Calculated properties

DFT (r2SCAN) run on magnesioferrite (magnesium ferrite) finished: maximum atom-resolved spin moment = 4.150 μ_B; vs observed: ordered moment 3.89 μB (spinel, for Fe, Fe3+ on tetrahedral A site, 14 mol% Mg on A sites, neutron diffraction)
DFT-LDA run on NbV3Si4 in Pmmm (remark: doubtful: it includes the strain energy of another functional's geometry) finished: ΔE_f = -0.36 eV per atom
MACE-MPA-0 (machine-learned potential) run on B-ditantalum pentoxide finished: average volume per atom = 12.4 Å³ per atom; vs observed: Ta2O5 (Pmmm): volume 12.73 Å³/atom (diffraction)
DFT (PBE) run on AgPb2 in P6/mmm finished: average volume per atom = 27.9 Å³ per atom
DFT (PBEsol) run on InAl2P3 in Cm finished: harmonic mean of the directional hole effective masses = 0.368 mₑ
DFT (PBE) run on Sb4TeSe in P-3m1 finished: average volume per atom = 30.8 Å³ per atom
PET-OMat-S (machine-learned potential) run on RuNiAg2 in P4/mmm finished: lowest optical-branch frequency at the BZ center (negative for an imaginary mode) = 85.40 cm-1
DFT (PBEsol) run on In3Ag5 in Pm finished: ΔE_f = -0.02 eV per atom
HSE06@PBE run on In2NBr in R3m finished: calculated direct gap E_g,dir = 1.365 eV
PBE+D3(BJ) run on MoReS3Te in P3m1, ε_biax = -1.5% in the (0001) plane finished: average volume per atom = 18.1 Å³ per atom
SevenNet-0 (machine-learned potential) run on InScO3 in P3m1 finished: ΔE_f = -2.47 eV per atom
DFT (PBEsol) run on Al2TeS in Fmmm, P = 2 GPa finished: density of states N(E) averaged over approximately E_F ± 0.2 eV = 0.131 states/eV per atom
HSEsol run on Sc2InN3 in P4/mmm (remark: doubtful: the step to a band edge, which was taken from another method's bands, may not hold here) finished: calculated direct gap E_g,dir = 1.296 eV
GW (G₀W₀@PBE) run on CdI2-type hafnium(IV) sulfide, -1% strain applied along the [11-20] axis finished: calculated direct gap E_g,dir = 2.750 eV
PET-OMat-S (machine-learned potential) run on InBi (indium monobismuthide) in F-43m, ε_biax = -1.6% in the (110) plane finished: average volume per atom = 39.7 Å³ per atom; vs observed: unstrained InBi (P4/nmm): volume 29.88 Å³/atom (diffraction)
PBE+U run on rhombohedral bismuth iron oxide, ε_biax = -0.75% in the (0001) plane finished: calculated energy band gap = 2.21 eV